DFT results

1. lithium niobium oxide Li3NbO4 (No. 139): hybrid DFT (HSE06) computed Eg 2.7 eV
2. CsNiH (Cmcm), on the lattice of FrNiH: hybrid DFT (HSE06) (remark: doubtful) computed Eg 0.6 eV
3. intermetallic LiAgCu (No. 156): AM05 computed Eg 0.0 eV
4. GaGeTe (No. 12): hybrid DFT (HSE06) computed Eg 0.9 eV
5. K2PbSe2O8 (R-3m): hybrid DFT (HSE06) computed Eg 5.3 eV
6. Sr2SnO3F2 (No. 129): hybrid DFT (HSE06) computed Eg 3.5 eV
7. NaIBr2 (R-3m): DFT (r2SCAN) computed Eg 1.4 eV
8. Sn3TiS2Se3 (No. 156): hybrid DFT (HSE06) computed Eg 0.0 eV
9. Ba3SrCu2O4Se2 (No. 107): hybrid DFT (HSE06) computed Eg 0.0 eV
10. Al5P3Sb2 (No. 160), using the Ga5P3Sb2 cell parameters: DFT (r2SCAN) computed Eg 0.4 eV
11. Cs2Ac2SeS3 (No. 6), +1.6% [100] uniaxial strain, lateral dimensions fixed: hybrid DFT (HSE06) computed Eg 3.4 eV
12. L12 VPd3, uniaxially strained by +1.5% along [111]: r2SCAN+SOC (remark: not the ground state) computed Eg 0.0 eV
13. BeCu2BrCl3 (No. 8), -2.4% isotropic strain within the (010) plane: DFT-PBEsol computed Eg 2.1 eV
14. gold silver chloride AuAgCl6 (No. 148), -1.5% biaxial strain in (0001), no Poisson relaxation: DD-PBE0 (remark: doubtful: the step to a band edge, which was taken from another method's bands, may not hold here) computed Eg 1.2 eV
15. CuPt-type Ga2AsSb, +3% isotropic strain within the (0001) plane: HISS+SOC (remark: doubtful: the gap is so narrow that the bands may be crossed or inverted) computed Eg 0.1 eV; vs measured: unstrained GaAs0.5Sb0.5 (alloy, F-43m): band gap = 0.81 eV
16. Ni3Sn (I4/mmm): HISS+SOC computed Eg 0.0 eV; vs measured: Ni3Sn (P63/mmc): band gap = 0 eV (metallic, no gap)
17. gallium selenide Ga2Se3 (No. 109), +2.4% isotropic strain within the (001) plane: DD-RSH-CAM computed Eg 3.3 eV; vs measured: unstrained Ga2Se3 (β, Cc): band gap = 1.96 eV (300 K, indirect, electroabsorption)
18. Hf2TiSiC4 (No. 156): DFT (LDA) computed Eg 0.7 eV
19. BaSiS3 (No. 12): DFT-PBEsol computed Eg 2.7 eV
20. Al5AsSb4 (No. 160), uniaxially strained by +3% along [1-100]: hybrid DFT (HSE06) computed Eg 0.9 eV
21. WSSe (No. 164), -0.8% isotropic strain within the (0001) plane: GW (G0W0@HSE06) computed Eg 1.4 eV; vs measured: WSSe (P3m1): optical gap = 1.9 eV (film, 1 layer, 0 K, photoluminescence)
22. HfPdCuIn (F-43m), +4.5% biaxial strain in the (110) plane, other dimensions held: DFT-PBEsol computed Eg 0.0 eV
23. GeSi7C8 (No. 216): HSE12 computed Eg 2.6 eV
24. LaSc2O4I (P4/mmm): r2SCAN-L computed Eg 1.9 eV